crystal & space group & case & experiment & functional & remark & cell volume per atom [Å3/atom] \\
\hline
Mg2 O3 S3 Sc1 W1 & P1 & - & - & PET-OMAD-S (machine-learned potential) & - & 15.5 \\
Nb3 Ni1 Pd2 Ti6 & Cmmm & - & - & HSE & - & 16.0 \\
ordered CuGaTe$_{1.5}$S$_{0.5}$ & C2 & - & - & GGA-PBEsol & - & 24.4 \\
ordered Ba$_{0.5}$Sr$_{0.5}$CaSn & Pmn2$_1$ & - & - & HSE & - & 36.8 \\
ordered MgSe$_{0.2}$Te$_{0.8}$ & I$\bar{4}$m2 & -3% biaxial strain in the (001) plane & - & PBEsol+D3 & - & 31.0 \\
Sc2RuNi & P4/mmm & at 5 GPa & - & GGA-PBEsol & - & 15.0 \\
Ir2 Zr1 & Cmmm & - & Ir2 Zr1 (Fd-3m): volume 16.61 Å³/atom (diffraction) & r2SCAN+rVV10 & - & 16.1 \\
Sn2 Te3 & P$\bar{3}$m1 & - & - & rVV10 & - & 33.5 \\
Bi1 In2 Sb1 & P4mm & - & - & HSE & - & 29.8 \\
LaPtO4 & P-1 & - & - & r²SCAN & - & 14.4 \\
Ag1 As1 In2 Te2 & I$\bar{4}$m2 & - & - & LDA & - & 30.1 \\
C1 Ge4 Sn1 & I$\bar{4}$m2 & - & - & r²SCAN & - & 20.6 \\
Ca1 Pt3 Si1 & I4mm & - & - & HISS & - & 17.6 \\
titanium monosulfide (TiS) & P$\bar{6}$2m & - & TiS (R-3m): volume 14.86 Å³/atom (diffraction) & SevenNet-0 (machine-learned potential) & - & 16.9 \\
lithium niobite (LiNbO$_2$) & - & - & volume 9.66 Å³/atom (diffraction) & PET-OMAD-S (machine-learned potential) & - & 9.4 \\
Cu3 Ga3 Se8 Si1 & P$\bar{4}$ & - & - & r²SCAN & - & 22.4 \\
ordered In$_{0.2}$Ga$_{0.8}$P$_{0.4}$As$_{0.6}$ & R3m & +2.4% biaxial strain in the (0001) plane & - & HSE & - & 23.8 \\
Mo2 Nb3 Ni3 Ru3 W1 & P$\bar{1}$ & - & - & SevenNet-l3i5 (machine-learned potential) & - & 14.7 \\
Ba3 Hf1 O9 Sn2 & P$\bar{3}$m1 & - & - & r²SCAN & - & 14.2 \\
F2 Ni1 O2 & P$\bar{1}$ & -2.4% uniaxial strain along [010] & - & r2SCAN+rVV10 & - & 10.6 \\
ordered ZnSn$_{0.5}$Si$_{0.5}$P$_2$ & I$\bar{4}$ & - & - & r2SCAN+D3(BJ)-ATM & - & 20.5 \\
ZrAgIn & Cmcm & - & - & r²SCAN & - & 20.4 \\
Lu3 Mg1 Y2 & P4/mmm & - & - & GGA-PBEsol & - & 27.9 \\
Al2 Ga1 Lu2 N5 & R$\bar{3}$m & -2.4% uniaxial strain along [1-100] & - & PET-OMAD-S (machine-learned potential) & - & 10.2 \\
MgSnO3 & Cmcm & - & - & r²SCAN & - & 10.8 \\
SrPdZn & P-6m2 & - & - & GGA-PBEsol & - & 23.2 \\
Cu1 Ir1 Pt1 & P4/nmm & - & - & HSE & - & 13.7 \\
Sb1 Ta3 & Pm$\bar{3}$m & - & Sb1 Ta3 (Pm-3n): volume 18.24 Å³/atom (diffraction) & rSCAN & - & 18.5 \\
In4GaSb5 & R3m & - & - & PET-OMat-S (machine-learned potential) & - & 35.3 \\
La1 O2 Y1 & R$\bar{3}$m & - & - & r2SCANh & - & 20.8 \\
In2 N4 Sc1 Y1 & C2/m & - & - & GGA-PBEsol & - & 12.6 \\
Al1 Mo2 & Fmmm & - & - & EAM (force field) & doubtful: it relaxed to a cell whose proportions differ from the given one's by over 8% & 16.4 \\